{"compound": "NaBaTiTaO6", "space_group": "R3m", "method": "r2SCAN", "mean atomic volume [Å³ per atom]": 12.6}
{"compound": "Cs2CdSnSe4", "space_group": "No. 15", "method": "r2SCAN+rVV10", "theoretical density [g cm⁻³]": 4.76, "energy relative to competing phases [meV/atom]": -14, "cohesive energy [eV/atom]": 3.17}
{"compound": "Ca3YSi4", "space_group": "Pmm2", "method": "r2SCAN, for the best-conducting or the mean polarisation", "remark": "above a zero of ε1 at 1.19 eV that is too damped to count", "lowest plasmon energy ħω_p (highest-conductivity or averaged polarization) [eV]": 13.54}
{"compound": "Sc5Zr2TiN8", "space_group": "R-3m", "method": "r2SCAN", "minimum plasma frequency over polarization directions [eV]": 2.65, "ratio of the two largest principal plasma energies (smaller/larger)": 1, "total solar absorptance of a smooth, flat surface [%]": 46, "visible light transmittance of a film 200 nm thick [%]": 5, "localised surface plasmon Q factor (−ε1/ε2) for 555 nm light": 0.00, "spectral reflectance at 555 nm [%]": 11}
{"compound": "NaAgSb2", "space_group": "No. 33", "system": "temperature: 900, bands: hse06, carriers: electrons, doping: 19", "method": "AMSET without the carriers' screening of phonons (r2SCAN's bands fitted to HSE06's, with spin-orbit coupling)", "polar optical phonon (POP) fraction of intrinsic electron scattering at 900 K [%]": 81, "inverse electron lifetime due to polar phonons in the impurity-free crystal at 900 K [per ps]": 71.4, "AMSET-predicted Seebeck coefficient α at 900 K for 10¹⁹ cm⁻³ electron doping [μV/K]": -484}
{"compound": "PtHfS4", "space_group": "No. 164", "method": "G0W0 with spin-orbit coupling", "calculated energy band gap [eV]": 1.56}
{"compound": "Hg2In3", "space_group": "No. 220", "method": "r2SCAN", "calculated energy band gap [eV]": 0.00}
{"compound": "GaSbI6", "space_group": "No. 148", "method": "HSE06+D3", "heat of formation [eV/atom]": -0.39}
{"compound": "AuInGeTe4", "space_group": "No. 82", "system": "temperature: 900, bands: hse06, carriers: electrons, doping: 19", "method": "strained cells' levels (r2SCAN, without spin-orbit coupling)", "CBM deformation potential E_def [eV]": 3.8}
{"compound": "(110)-oriented Cs2ZrTe3 surface", "space_group": "No. 63", "method": "r2SCAN", "surface energy per unit area [J/m2]": 0.19}
{"compound": "TaV2Re2", "space_group": "No. 139", "system": "no spin", "method": "r2SCAN", "theoretical density [g cm⁻³]": 14.83, "cohesive energy [eV/atom]": 6.81, "DOS at the Fermi level [per eV per atom]": 0.31}
{"compound": "CuAu2TaTe4", "space_group": "No. 111", "system": "temperature: 600, bands: hse06, carriers: holes, doping: 19", "method": "phonons at Γ and the response to a field (r2SCAN)", "static relative permittivity supplied to AMSET": 9.7, "ħω_po [meV]": 11}
{"compound": "patrónite (vanadium tetrasulphide)", "system": "(010) face", "method": "r2SCAN", "surface energy per unit area [J/m2]": 0.04}
{"compound": "Mg3VO4", "space_group": "No. 13", "system": "start: r²SCAN", "method": "spin-polarised G0W0 from r2SCAN", "r²SCAN-based G₀W₀ offset of the lowest unoccupied d level above the conduction band edge [eV]": 1.42}
{"compound": "(111)-oriented NaAg2 surface", "space_group": "No. 227", "method": "r2SCAN", "surface energy per unit area [J/m2]": 0.68}
{"compound": "NaCoPtO4", "space_group": "P4122", "system": "(100) surface, no spin", "method": "r2SCAN", "remark": "may be polar", "surface energy per unit area [J/m2]": 1.89}
{"compound": "magnesium antimonate (MgSb2O6)", "space_group": "No. 136", "method": "r2SCAN", "heat of formation [eV/atom]": -1.95, "experimental value": "formation enthalpy -1743 kJ/mol, or -2.007 eV/atom (bystromite (tetragonal), powder, 298.15 K, high-temperature oxide melt solution calorimetry)"}
{"compound": "Cs3K3GaSb3", "space_group": "No. 194", "method": "HSE06+D3", "mean atomic volume [Å³ per atom]": 37.8}
{"compound": "K4Na12In4GeTe12", "space_group": "No. 197", "method": "r2SCAN", "theoretical density [g cm⁻³]": 3.87, "energy relative to competing phases [meV/atom]": 59, "cohesive energy [eV/atom]": 2.66}
{"compound": "Sb5Te4", "space_group": "No. 164", "method": "r2SCAN, from the Fermi surface", "mean plasma energy ħω_p [eV]": 4.01}
{"compound": "FeSn2SbO8", "space_group": "No. 65", "system": "temperature: 300", "method": "Boltzmann equation in PET-OMat, on a structure that the potential relaxed and DFT didn't", "coherence fraction κC/κL at room temperature (MLIP, BTE) [%]": 1.42, "fraction of the scattering of heat-carrying phonons arising from four-phonon (4ph) processes at room temperature in a Boltzmann transport calculation with a machine learning interatomic potential (MLIP) [%]": 4.2, "thermal-conductivity-weighted median phonon mean free path at room temperature from the BTE with a machine-learning interatomic potential [nm]": 62.6, "a-axis lattice thermal conductivity at room temperature (BTE, machine-learned potential) [W/m-K]": 20.33, "κ_lat along the b axis at room temperature from the phonon Boltzmann equation with a machine-learned potential [W/m-K]": 19.69, "MLIP-based BTE lattice thermal conductivity along c at room temperature [W/m-K]": 29.00}
{"compound": "Bi2Sn3Te6", "space_group": "No. 12", "method": "r2SCAN+rVV10", "heat of formation [eV/atom]": -0.25}
{"compound": "thallium indium sulfide-II", "method": "HSE06", "calculated energy band gap [eV]": 1.23, "experimental value": "TlInS2 (monoclinic layered, C2/c): band gap 2.23 eV (300 K, optical measurements)"}
{"compound": "pyrochlore potassium metatantalate", "method": "r2SCAN", "heat of formation [eV/atom]": -2.88, "experimental value": "KTaO3 (perovskite, Pm-3m): formation enthalpy -1408 kJ/mol (powder, calorimetry)"}